First-principles data

Cs2Au6Br (P-3, #147); optB86b-vdW; cell volume per atom 30.3 Å³/atom
Ta3Nb3Sn2 (Pmm2, #25); r2SCAN meta-GGA; bulk elastic modulus 182 GPa
B2 CoAl (Pm-3m, #221); r2SCAN meta-GGA; formation energy -0.54 eV/atom; vs lab value: formation enthalpy -108 kJ/mol (give or take 0.03, by calorimetry, though another measurement gave -0.694 eV)
ZnB2O4 (I-4, #82); r2SCAN, at 300 K with vibrations; equilibrium volume at 300 K (r2SCAN + phonons) 8.39 Å³/atom
Li12MgZn12In4Ge16 (I-43m, #217); r2SCAN meta-GGA; net spin moment 0.00 μB per atom
SnIF (Pmn21); r2SCAN meta-GGA; cell volume per atom 28.6 Å³/atom
RbCuTeS3 (Pbca, #61); r2SCAN+rVV10; net spin moment 0.00 μB per atom
Be3InPS3 (R3m, #160); HSE06 hybrid DFT; theoretical energy gap 2.96 eV
(102)-oriented Fe8Co3Pt surface (I4/mmm, #139); r2SCAN meta-GGA; WF 4.31 eV
ZnGaAlS4 (I-4, #82); r2SCAN meta-GGA; cell volume per atom 20.9 Å³/atom
L12 FeNi3 (Pm-3m); r2SCAN meta-GGA; density ρ 8.89 g/cm³; energy relative to competing phases -29 meV/atom; cohesive energy (E_coh) 4.77 eV/atom; DOS(EF) 0.60 per eV per atom
Cs11BaYZr5As12 (P1, #1); HSE06 hybrid DFT; theoretical energy gap 1.34 eV
Ag3Au3In (Cm, #8); r2SCAN meta-GGA; cell volume per atom 18.1 Å³/atom
CoNiBe2 (Fm-3m, #225); r2SCAN+rVV10; elastic shear modulus 147 GPa; modulus of elasticity in tension 359 GPa
Y2O2Te (I4/mmm, #139); r2SCAN meta-GGA; theoretical energy gap 1.44 eV
Mn2NSe (Cmcm, #63), double counting: fixed, bands: r2scan, kelvin: 600, wavelength: 5000; r2SCAN+DMFT at 600 K with no U on the anions and a fixed double counting; paramagnetic gap from the DMFT optics calculation 0.0 eV; DMFT reflectance at 5000 nm 69 %; absorption coefficient at a wavelength of 5000 nm from dynamical mean-field theory 14.3 per μm; ∫σ_DMFT(ω)dω/∫σ_band(ω)dω for ħω below 0.5 eV 49 %; flat-surface solar absorptivity calculated by DMFT 57 %; DMFT luminous transmittance of a 10 nm thick metallic film 42 %
WTe2 (R-3m, #166); r2SCAN+rVV10; net spin moment 0.00 μB per atom
Sr3In4Ga2As6 (C2/c, #15); r2SCAN meta-GGA; density ρ 5.35 g/cm³; energy relative to competing phases 12 meV/atom; cohesive energy (E_coh) 3.31 eV/atom; DOS(EF) 0.00 per eV per atom
Ga8Sn3Te17 (P4, #75); r2SCAN+rVV10; bulk elastic modulus 25 GPa
MgZn4InGaO8 (R3m, #160); r2SCAN meta-GGA; energy separation to the next conduction band at the CBM 1.15 eV; minimum energy spacing between the highest and second-highest valence bands near the band edge 0.00 eV; hole effective mass in the lightest direction 1.34 mₑ; magnitude of the exchange splitting of the valence band edge 0.00 eV; splitting between the top two valence bands at the VBM 0.00 eV
CaBe2Zn9 (I41/amd); r2SCAN meta-GGA; net spin moment 0.00 μB per atom
cubic TiC; anisotropic Eliashberg theory in r2SCAN; superconducting transition temperature from anisotropic Eliashberg theory with the r2SCAN functional 0.0 K; vs lab value: superconducting temperature 1.1 K (half of normal resistance lost)
(011)-oriented Be2MoO4 surface (Pnma, #62); r2SCAN meta-GGA; ionization potential 4.66 eV
Rb7Th2Se8 (P-1, #2); r2SCAN meta-GGA; formation energy -1.61 eV/atom